Computed values

LaMnRuSi2 in No. 119
functional: GGA-PBEsol
calculated E_gap: 0.0 eV

ordered AlTe0.5Se0.5 in No. 186
functional: rev-vdW-DF2
volume per atom: 28 Å3/atom

LaScB2O6 in No. 148, ε_[11-20] = -0.75%, uniaxial
functional: GGA-PBEsol
remark: doubtful
electron band mass: 2.88 mₑ

A15 Nb3Pt in No. 223
functional: PET-OMAD-S (machine-learned potential)
volume per atom: 17 Å3/atom
expt.: volume 17.13 Å³/atom (diffraction)

Hg2SnSe2Te in No. 44
functional: PET-MAD-S 1.6 (machine-learned potential)
remark: without LO-TO splitting
ω_max(Γ): 145 cm-1

D023 Pd3Tl, under biaxial strain of +1.5% in the (110) plane, other dimensions fixed
functional: LDA
remark: doubtful
N(E) within ~0.2 eV of EF: 0.334 states/eV per atom

TaWN2 in No. 156
functional: r²SCAN
volume per atom: 12 Å3/atom

AgGa2 in No. 166
functional: GGA-PBE
N(E) within ~0.2 eV of EF: 0.335 states/eV per atom
average band velocity magnitude at EF: 11.10 10⁵ m/s
direction-averaged Drude plasma frequency: 8.720 eV
ab-plane unscreened plasma frequency: 9.047 eV
c-axis Drude plasma frequency: 8.024 eV
direction-averaged ρλ: 8.367 10⁻¹⁶ Ω m²

CuNiSeTe in No. 160, under 12 GPa pressure
functional: r²SCAN
N(E) within ~0.2 eV of EF: 0.519 states/eV per atom
average band velocity magnitude at EF: 5.929 10⁵ m/s

MoAg in P4/mmm, +2.4% biaxial strain in the (001) plane, other dimensions held
functional: LDA
remark: doubtful
strain energy: 28.22 meV per atom

SnGe6SeTe6 in No. 8, ε_[100] = +4.5%, uniaxial
functional: GGA-PBE
volume per atom: 29 Å3/atom

CsBiO2 in No. 15
functional: GGA-PBE
lowest ω_opt(Γ) (< 0 if imaginary): 41.03 cm-1

Na3V6N11 in P4bm, -3% uniaxial strain along [100]
functional: r²SCAN
volume per atom: 14 Å3/atom

rutile titanium dioxide in No. 136
functional: r²SCAN0
calculated smallest direct gap: 4.509 eV
expt.: smallest direct gap 3.2 eV (rutile)

WMo in Cmme, +3% biaxial strain in the (100) plane, other dimensions held
functional: r²SCAN
remark: doubtful
strain energy: 56.34 meV per atom

TaWS2Se2 in No. 156
functional: PBE+D3(BJ)
ρ0 × λ (∥ c): 220.3 10⁻¹⁶ Ω m²

ordered In0.25Ga0.25Al0.5N in No. 8
functional: GGA-PBE
shortest bond length from Ga to its first coordination sphere: 1.923 Å
largest Ga–ligand distance in the first coordination shell: 2.047 Å

InGaS2 in P63mc
functional: PET-MAD-S 1.6+D3(BJ) (machine-learned potential)
elastic modulus C44: 11.18 GPa

MgCd5S3Te3 in Pm, +3.6% biaxial strain in the (001) plane
functional: r²SCANh
calculated E_gap: 1.6 eV

CaF2 in Fm-3m
functional: vdW-DF
formation energy from the elements: -4.4 eV atom⁻¹
expt.: formation enthalpy -1228 kJ/mol, or -4.2425 eV/atom (fluorite, 298.15 K)

ordered Hf0.5Zr0.5Se2 in No. 11, -3% strain along the [100] axis, no transverse cell relaxation
functional: r²SCAN
electron band mass: 0.37 mₑ

MgZnO2 in R3m, -2.25% biaxial strain in the (10-10) plane
functional: AM05
strain energy: 6.971 meV per atom
⟨σ∥⟩ (tension positive): -4.019 GPa

ZrMo2O8 (zirconium molybdate), atomically thin sheet
functional: r²SCAN
EA: 5.5 eV

Na2PbO2 (sodium plumbite) in No. 19
functional: r²SCAN
volume per atom: 17 Å3/atom

ordered CaCl1.5Br0.5 in No. 187
functional: GGA-PBE
calculated E_gap: 4.0 eV

TiSiC2 in No. 156
functional: MACE-MPA-0 (machine-learned potential)
lowest ω_opt(Γ) (< 0 if imaginary): 69.63 cm-1

Mo (molybdenum)
functional: LDA
volume per atom: 15 Å3/atom
expt.: volume 15.58 Å³/atom (diffraction)

TiWO5 in No. 31
functional: MACE-MPA-0 (machine-learned potential)
isotropic shear modulus μ (Hill approximation): 59.46 GPa
VRH-averaged elastic modulus E: 157.1 GPa
Poisson's ratio (Voigt–Reuss–Hill average): 0.321
longitudinal wave velocity of the polycrystalline aggregate: 6.470 km/s
transverse acoustic velocity vT in polycrystalline form: 3.321 km/s
Debye temperature from elastic wave velocities: 462.6 K

ordered In0.2Ga0.2Al0.6P in No. 44, (010) in-plane biaxial strain of +1.2%
functional: PBE+D4
directional harmonic mean hole mass ⟨1/mh*⟩⁻¹: 0.315 mₑ
strain energy: 3.186 meV per atom
⟨σ∥⟩ (tension positive): 1.980 GPa

HfPtSi in No. 62
functional: GGA-PBE
ρ: 13.70 g cm⁻³
nearest-neighbor distance averaged over all atoms: 2.568 Å
unit-cell parameter a: 6.588 Å
b-axis length: 3.908 Å
lattice constant c: 7.566 Å
mean Hf-site bond distance (CN = 15): 3.048 Å
expt.: a = 6.549, b = 3.883, c = 7.506 Å (powder XRD, on the paper's own axes)

CaNi2Se4 in No. 227
functional: MACE-MPA-0 (machine-learned potential)
volume per atom: 23 Å3/atom

SiTe2 (silicon ditelluride), atomically thin sheet
functional: r²SCAN
remark: doubtful: it includes the strain energy of another functional's geometry
formation energy from the elements: 0.1 eV atom⁻¹